{"formula": "palladium platinum nickel germanide PdPt2NiGe2", "sg": "#156", "xc": "DFT-r2SCAN", "ΔH_f [eV/atom]": -0.37}
{"formula": "La2Au6Tl intermetallic", "sg": "#164", "case": "constrained to the La2Au6Al lattice", "xc": "optB88-vdW", "density of states within about 0.2 eV of the Fermi energy [states/eV per atom]": 0.450}
{"formula": "TiInBr6", "sg": "R-3", "xc": "DFT (LDA)", "density of states within about 0.2 eV of the Fermi energy [states/eV per atom]": 0.358}
{"formula": "RuC", "sg": "Immm", "xc": "DFT-HSE06", "V/N [Å³ per atom]": 10.4}
{"formula": "calcium titanium oxide CaTi2O4", "sg": "#63", "case": "(001) biaxial strain, ε = -0.5%", "xc": "PET-MAD-S 1.6 (machine-learned potential)", "V/N [Å³ per atom]": 10.6, "expt.": "unstrained CaTi2O4 (Cmcm): volume 10.87 Å³/atom (diffraction)"}
{"formula": "SrCa3Cu4", "sg": "P3m1", "case": "+2% uniaxial strain along [1-100], other dimensions held", "xc": "DFT (LDA)", "density of states within about 0.2 eV of the Fermi energy [states/eV per atom]": 0.528}
{"formula": "Ta5Ru intermetallic", "sg": "#12", "xc": "MACE-MPA-0 (machine-learned potential)", "K_0 [GPa]": 253}
{"formula": "Li2HCl", "sg": "R-3m", "case": "+3% biaxial strain in the (0001) plane", "xc": "SCAN", "m_h* (harmonic average over directions) [m_e]": 0.894, "E_strain [meV atom⁻¹]": 4.421, "mean in-plane normal stress in the tension-positive convention [GPa]": 2.415}